How well do first-principles methods describe cubic spinel LiMn2O4?

Lattice constant a
- expt.: 8.248 Å (diffraction)
- expt.: 8.245 Å (diffraction)
- calculated, PBEsol: 8.054 Å

Formation energy
- expt.: -1381 kJ/mol, or -2.044 eV/atom (formation enthalpy, 298 K)
- calculated, r2SCAN: -2.123 eV/atom
- calculated, PBE: -1.855 eV/atom